Computed values

PET-OMat-S (machine-learned potential) run on AuNb (#123) finished: elastic constant C44 = 106.5 GPa, Poisson's ratio (Hill average) = 0.324, longitudinal speed of sound in a polycrystal = 4.441 km/s, transverse speed of sound in a polycrystal = 2.268 km/s, elastic Debye temperature = 290.1 K
HSE run on Al4Ru3 (#166) finished: theoretical band gap = 0.0 eV
WC run on B2SbAs (#8), under uniaxial strain of +3% in the [100] direction finished: volume = 16 Å³ per atom
r2SCAN+rVV10 run on CuPt12Mn3 (#123) finished: energy of formation = -0.4 eV per atom
HSE run on In5Br4I (#12) finished: theoretical smallest direct gap = 1.795 eV
GGA-PBEsol run on AlBaBO3F2 (#176), at a pressure of 12 GPa finished: volume = 11 Å³ per atom [experiment: AlBaBO3F2 (P63/m) at ambient pressure: volume 12.12 Å³/atom (diffraction)]
r²SCAN run on Zn4Mg2S5Te (#143) finished: volume = 22 Å³ per atom
PET-OMAD-S (machine-learned potential) run on ZrIn3Y3Te8 (#166) (remark: without LO-TO splitting) finished: top optical phonon = 195 cm⁻¹
PET-OMat-S (machine-learned potential) run on Co4WNb5 (#123) (remark: doubtful: it relaxed to a cell whose proportions differ from the given one's by over 8%) finished: elastic constant C44 = 55.68 GPa, Poisson's ratio (Hill average) = 0.366
WC run on Sb2Al3PAs4 (#44) finished: energy of formation = 0.0 eV per atom
GGA-PBEsol run on ScMnAu2 (P4/mmm) (remark: not the ground state) finished: bulk modulus = 97 GPa
SevenNet-0 (machine-learned potential) run on Ta2NaKO6 (#38) (remark: without LO-TO splitting) finished: top optical phonon = 826 cm⁻¹